First-principles data

We ran HSE06 hybrid DFT on KBe4P3 [P4/mmm, #123] and found that its calculated band gap is 1.34 eV.

When Li2TiN2 [Pmma, #51] is calculated with HSE06 hybrid DFT, the calculated band gap is 2.45 eV.

When Lu8Hf3Se18 [Cm, #8] is calculated with HSE06 hybrid DFT, the calculated band gap is 1.08 eV.

When NaTa2N3 [P6_3/mmc, #194] is calculated with r2SCAN meta-GGA, the calculated band gap is 0.10 eV.

We ran r2SCAN meta-GGA on VIr4Zn3 [Pmmn] and found that its calculated band gap is 0.00 eV.

We ran HSE06 with spin-orbit coupling on CuHgBeAlTe4 [Pc] and found that its calculated band gap is 1.58 eV.

When BaCa2Ru2O7 [Cmc21] is calculated with r²SCAN+rVV10, the calculated band gap is 0.00 eV.

We ran r²SCAN0 on Sr8Ca7PdO16 [P-1] and found that its calculated band gap is 4.27 eV.

When Zn2PdO4 [P4_122, #91] is calculated with HSE06 hybrid DFT, the calculated band gap is 2.90 eV.

When Y2GeO5 [C2/c] is calculated with r2SCAN meta-GGA, the calculated band gap is 4.82 eV.

When B25C6N25 [Imm2, #44] is calculated with HSE06 hybrid DFT, the calculated band gap is 2.76 eV.

Measurements on CdAl2S4 (I-4) find an optical gap of 3.94 eV (assuming a direct transition, at 85 K, from optical transmittance and reflectance, on a single crystal). We ran HSE06 hybrid DFT on defect chalcopyrite CdAl2S4 and found that its calculated band gap is 3.95 eV.

When Ag3TaTe4 [P-43m] is calculated with HSE06 with spin-orbit coupling, the calculated band gap is 1.75 eV.

We ran HSE06 with spin-orbit coupling on RbCuTe [P6_3/mmc, #194] and found that its calculated band gap is 1.33 eV.

When γ-Sr3WO6 is calculated with r2SCAN meta-GGA, the calculated band gap is 3.53 eV.

When HfSeS [P-3m1, #164] is calculated with HSE06 hybrid DFT, the calculated band gap is 1.08 eV.

We ran r2SCAN meta-GGA on PdCu3Zn2 [C2, #5] (nonmagnetic calculation) and found that its calculated band gap is 0.00 eV.

When K2Sr2NiAs2S2 [Cmcm, #63] is calculated with r2SCAN meta-GGA, the calculated band gap is 0.53 eV.

When Hf2OsSi2 [P4/mbm] is calculated with r2SCAN meta-GGA, the calculated band gap is 0.00 eV.

When PbBi2S4 [Pnma, #62] is calculated with HSE06 hybrid DFT, the calculated band gap is 1.59 eV.

When KNb2AsS2 [P-6m2] is calculated with r²SCAN+rVV10, the calculated band gap is 0.00 eV.

We ran r2SCAN meta-GGA on CaHf6WO16 [P1, #1] (nonmagnetic calculation) and found that its calculated band gap is 3.37 eV.

When TiSi31C32 [P-43m, #215] is calculated with DD-r²SCANH, the calculated band gap is 2.65 eV.

When Y4MnS7 [Cm] is calculated with HSE06 hybrid DFT, the calculated band gap is 1.79 eV.

We ran DD-r²SCANH with spin-orbit coupling on CaPb3W4O16 [P-4, #81] and found that its calculated band gap is 4.97 eV.

When In6Al29P36H3 [P3m1, #156] is calculated with HSE06 hybrid DFT, the calculated band gap is 2.52 eV.

When Cu8SnS6 [Pmn2_1, #31] is calculated with HSE06 hybrid DFT, the calculated band gap is 1.21 eV.

We ran DD-RSH-CAM with r²SCAN's spin-orbit coupling on K16Cd8Te15 [P1, #1] and found that its calculated band gap is 2.66 eV.

We ran G0W0 with spin-orbit coupling on Cs2Cd2O3 [C2/m, #12] and found that its calculated band gap is 2.55 eV.

We ran HSE06 hybrid DFT on Pb11In6SnTe12I6 [Cm, #8] and found that its calculated band gap is 0.47 eV.

We ran r2SCAN meta-GGA on Cu2TiO3 [C2/m, #12] and found that its calculated band gap is 1.87 eV.

When MgIn2Se2S2 [R-3m] is calculated with DD-r²SCANH with spin-orbit coupling, the calculated band gap is 2.60 eV.